BiGaInP (P3m1)
functional: MACE-MPA-0 (machine-learned potential)
formation energy: 0.0 eV per atom

KNaF2 (R-3m), +2.25% shear strain between [11-20] and [0001]
functional: GGA-PBEsol
lowest optical phonon at the zone centre (negative if imaginary): 130.5 cm⁻¹
mean electronic relative permittivity: 1.987

ordered MoS₀.₅Se₁.₅, two-dimensional (2D) nanosheet, +3% uniaxial strain along a shortest lattice vector
functional: GGA-PBEsol
remark: doubtful
ionization energy: 5.4 eV

Sn2GeSiO8 (Pm), +1.5% biaxial strain in the (001) plane
functional: rigid-ion Morse (force field)
volume: 11 Å³ per atom

W2MoGe3Si3 (I4mm), +2% biaxial strain in the (001) plane
functional: WC
remark: doubtful: the average over energy may be far from the value at the Fermi level itself, and can even change the other way
density of states within about 0.2 eV of the Fermi level: 0.155 states/eV per atom

BiInS3 (R3c)
functional: GGA-PBEsol
volume: 24 Å³ per atom

ordered Ge₀.₈₇₅Si₀.₁₂₅ (Amm2)
functional: r²SCAN
lowest optical phonon at the zone centre (negative if imaginary): 64.39 cm⁻¹

AsCs₂I₆Li (P4/mmm), +3% biaxial strain in the (001) plane, other dimensions held
functional: PBE+D3(BJ)
density of states within about 0.2 eV of the Fermi level: 0.392 states/eV per atom

cesium platinum gold oxide (Cs₂PtAuO₆) (Fm3̄m)
functional: SevenNet-l3i5 (machine-learned potential)
volume: 16 Å³ per atom

intermetallic BaLi₄La (F4̄3m)
functional: GGA-PBE
density of states within about 0.2 eV of the Fermi level: 1.138 states/eV per atom

magnesium copper oxide (MgCu₂O₄) (I4₁/a)
functional: GGA-PBE
volume: 10 Å³ per atom

C₄Si₃Ti (P3m1)
functional: GGA-PBE
bulk modulus: 195 GPa

intermetallic Hf₂Ni (I4/mcm)
functional: SevenNet-l3i5 (machine-learned potential)
volume: 18 Å³ per atom
expt.: volume 17.95 Å³/atom (diffraction)

intermetallic PdAg₄Cd₂In (R3̄m), at 3 GPa
functional: GGA-PBE
volume: 18 Å³ per atom

tin molybdenum sulfide (Sn₃MoS₈) (P6̄m2)
functional: PBE+D3(BJ)
remark: without LO-TO splitting
highest zone-center phonon: 385 cm⁻¹

In2GaAs2Sb (Cm), +1.6% biaxial strain in the (100) plane
functional: r²SCAN
volume: 29 Å³ per atom

HgO₄S (F4̄3m)
functional: r²SCAN
theoretical band gap: 2.3 eV
expt.: HgO4S (Pmn21): band gap 4.13 eV (298 K, UV-Vis-NIR transmittance)

BaYCuCoO5 (P4mm), +1% uniaxial strain along [100]
functional: CHGNet 0.3.0 (machine-learned potential)
volume: 13 Å³ per atom

Cd2SO (P4/mmm)
functional: r²SCAN
lattice constant a: 3.650 Å
lattice constant c: 5.034 Å
density: 6.756 g/cm³
mean distance to the nearest neighbour: 2.517 Å
shortest distance from O to its first shell of neighbours: 2.517 Å
longest distance from O to its first shell of neighbours: 2.581 Å

intermetallic PtNi₂ (C2/m)
functional: MACE-MPA-0 (machine-learned potential)
formation energy: 0.0 eV per atom

C₃N₃NbZr₅ (P3m1)
functional: GGA-PBE
density: 7.036 g/cm³
mean distance to the nearest neighbour: 2.300 Å
lattice constant a: 3.267 Å
lattice constant c: 16.01 Å
mean distance from the Zr site to its 6 nearest neighbours: 2.320 Å

ordered W₀.₅Mo₀.₅S₂ (Pm), +0.75% biaxial strain in the (001) plane
functional: r²SCAN
remark: doubtful
electron effective mass: 0.68 electron masses

intermetallic NbMn₂Al (Fm3̄m)
functional: GGA-PBEsol
lowest optical phonon at the zone centre (negative if imaginary): 239.5 cm⁻¹

tungsten oxide (WO₃) (Pm3̄m), +3% biaxial strain in the (001) plane
functional: PET-OMat-S (machine-learned potential)
lowest optical phonon at the zone centre (negative if imaginary): -237.8 cm⁻¹